{"formula": "Ca2MgSe3", "sg": "P-3m1", "xc": "GW (G0W0@r2SCAN)", "theoretical minimum direct energy gap [eV]": 4.403}
{"formula": "SiGe", "sg": "P-6m2", "xc": "HSE06 hybrid DFT", "theoretical minimum direct energy gap [eV]": 1.173}
{"formula": "Na2LiInBr2Cl4", "sg": "P1", "case": "uniaxial strain ε = -1.6% along [100]", "xc": "TASK", "theoretical minimum direct energy gap [eV]": 4.916}
{"formula": "Bi2Se3", "sg": "P-3m1", "xc": "HSE12s", "theoretical minimum direct energy gap [eV]": 0.906, "observed": "Bi2Se3 (tetradymite, R-3m): band gap 0.27 eV (298 K)"}
{"formula": "La3YSe6", "sg": "P3m1", "xc": "MGGAC", "theoretical minimum direct energy gap [eV]": 2.508}
{"formula": "Sn4S5Se3", "sg": "Pm", "xc": "HSE06+D3(BJ)", "theoretical minimum direct energy gap [eV]": 1.744, "directionally averaged hole effective mass (harmonic mean) [m_e]": 0.533, "observed": "SnS1.25Se0.75 (alloy, P-3m1): optical gap 1.71 eV (300 K, piezoreflectance)"}
{"formula": "Rb2TiBr6", "sg": "I4/m", "xc": "r2SCAN meta-GGA", "theoretical minimum direct energy gap [eV]": 1.774}
{"formula": "TeSnO4", "sg": "P2_13", "xc": "HSE06 hybrid DFT", "theoretical minimum direct energy gap [eV]": 3.212, "directionally averaged hole effective mass (harmonic mean) [m_e]": 2.147}
{"formula": "LuSi2TaO8", "sg": "I-4m2", "case": "in the LaSi2TaO8 lattice", "xc": "WC", "theoretical minimum direct energy gap [eV]": 3.174}
{"formula": "Pb2InTaO6", "sg": "P4/mmm", "xc": "HSE06 hybrid DFT", "theoretical minimum direct energy gap [eV]": 3.521}
{"formula": "InGaAs2", "sg": "R3m", "case": "on the lattice of InGaP2", "xc": "r2SCAN meta-GGA", "theoretical minimum direct energy gap [eV]": 0.734, "observed": "Ga0.5In0.5As (alloy, F-43m): band gap 0.72 eV (polycrystal, 300 K, direct, n = 5e16 to 2.5e18 cm-3, photoconductivity)"}
{"formula": "CdZnSeTe", "sg": "Pmm2", "case": "+3% biaxial strain in the (001) plane", "xc": "r2SCAN meta-GGA", "theoretical minimum direct energy gap [eV]": 1.055}
{"formula": "PbCl2-type BaF2", "xc": "r2SCAN meta-GGA", "theoretical minimum direct energy gap [eV]": 7.744, "observed": "BaF2 (fluorite, Fm-3m): smallest direct gap 11.0 eV (single crystal, Γ15-Γ1 interband transition, above exciton peak, reflection spectra)"}
{"formula": "ZnGeN2", "sg": "R-3m", "case": "in the ZnSiN2 lattice", "xc": "HSE06 hybrid DFT", "theoretical minimum direct energy gap [eV]": 3.093, "observed": "unstrained ZnGeN2 (Pna21): band gap 3.2 eV"}
{"formula": "RbKMg2As2", "sg": "P4mm", "case": "in the RbKMg2P2 lattice", "xc": "r2SCAN meta-GGA", "theoretical minimum direct energy gap [eV]": 2.027}
{"formula": "InAl2As3", "sg": "Imm2", "xc": "HSE06 hybrid DFT", "theoretical minimum direct energy gap [eV]": 1.919}
{"formula": "BeNaAgSiSe4", "sg": "I-4", "case": "-2.4% axial strain along [110] at fixed cross-section", "xc": "HSE06 hybrid DFT", "theoretical minimum direct energy gap [eV]": 2.775}
{"formula": "Ga5AlN6", "sg": "P3m1", "xc": "DSH+SOC", "theoretical minimum direct energy gap [eV]": 3.787}
{"formula": "FrAgCu2Se2", "sg": "C2/m", "case": "+2% biaxial strain parallel to (010)", "xc": "DD-PBE0", "theoretical minimum direct energy gap [eV]": 3.134}
{"formula": "LaY2LuO6", "sg": "P3m1", "case": "-1.5% biaxial strain parallel to (0001)", "xc": "DFT-LDA", "theoretical minimum direct energy gap [eV]": 4.074}
{"formula": "Cd4SSeTe2", "sg": "P3m1", "xc": "HSE06 hybrid DFT", "theoretical minimum direct energy gap [eV]": 0.966, "directionally averaged hole effective mass (harmonic mean) [m_e]": 0.295}
{"formula": "Cd2Be3S2Te3", "sg": "R3m", "xc": "DFT (PBEsol)", "theoretical minimum direct energy gap [eV]": 0.154}
{"formula": "SnSi7", "sg": "Pmm2", "case": "in the GeSi7 lattice", "xc": "AK13", "theoretical minimum direct energy gap [eV]": 1.107}
{"formula": "As2Se3", "sg": "P-3m1", "xc": "rMGGAC", "theoretical minimum direct energy gap [eV]": 0.988, "observed": "As2Se3 (phase not stated): smallest direct gap 2.2 eV (single crystal, optical absorption and photoconduction)"}
{"formula": "NaBa4B3N6", "sg": "Im-3m", "xc": "DD-RSH-CAM", "theoretical minimum direct energy gap [eV]": 4.596}
{"formula": "Na2Hf2O5", "sg": "C2/m", "case": "+1.5% uniaxial strain along [100]", "xc": "DD-PBE0", "theoretical minimum direct energy gap [eV]": 6.673}
{"formula": "SrCaNBr", "sg": "R-3m", "case": "in the SrCaNI lattice", "xc": "SCAN+rVV10", "theoretical minimum direct energy gap [eV]": 2.341}
{"formula": "CsRbH4As2", "sg": "Pm", "xc": "HSE06 hybrid DFT", "theoretical minimum direct energy gap [eV]": 2.370, "directionally averaged hole effective mass (harmonic mean) [m_e]": 0.636}
{"formula": "PbZn5S4Te2", "sg": "Cm", "case": "in the HgZn5S4Te2 lattice", "xc": "DFT-LDA", "theoretical minimum direct energy gap [eV]": 1.156}
{"formula": "Cd5Se2Te3", "sg": "I-4m2", "xc": "AM05", "theoretical minimum direct energy gap [eV]": 0.443}
{"formula": "GaBP2", "sg": "P-4m2", "case": "uniaxial strain ε = +0.5% along [001]", "xc": "MN12-SX", "theoretical minimum direct energy gap [eV]": 1.498}
{"formula": "SiO2", "sg": "P-3m1", "xc": "DD-r2SCANH", "theoretical minimum direct energy gap [eV]": 11.12, "observed": "SiO2 (P42/mnm): optical gap 8.75 eV (single crystal, 290 K, optical absorption threshold)"}